Calculated properties

hexagonal Hf4AlC3 [P63/mmc], (11-20) biaxial strain, ε = -0.5% / r2SCAN meta-GGA / lattice parameter a 3.271 Å / c lattice constant 24.77 Å / mass density 11.20 g/cc / average nearest-neighbor distance ⟨d_NN⟩ 2.338 Å / minimum first-shell distance around C 2.216 Å / maximum first-shell bond length around carbon 2.374 Å
monoclinic VReSe3Te [Pm] / r2SCAN+D3(BJ) / lattice parameter a 5.977 Å / lattice constant b 3.283 Å / c lattice constant 6.541 Å / mass density 7.783 g/cc / average nearest-neighbor distance ⟨d_NN⟩ 2.511 Å / conventional-cell β 90.27 degrees
rhombohedral Te2Se [R3m], at 1 GPa / HSE06+D3 / lattice parameter a 4.006 Å / c lattice constant 19.04 Å / mass density 6.290 g/cc / average nearest-neighbor distance ⟨d_NN⟩ 2.860 Å / minimum first-shell distance around Se 2.807 Å / maximum first-shell bond length around selenium 2.807 Å
orthorhombic SrRh2Ga2 [Fddd] / r2SCAN meta-GGA / lattice parameter a 5.784 Å / lattice constant b 10.51 Å / c lattice constant 13.40 Å / mass density 7.063 g/cc / average nearest-neighbor distance ⟨d_NN⟩ 2.586 Å; vs measured: a = 5.732, b = 10.513, c = 13.437 Å (X-ray diffraction, on the paper's own axes)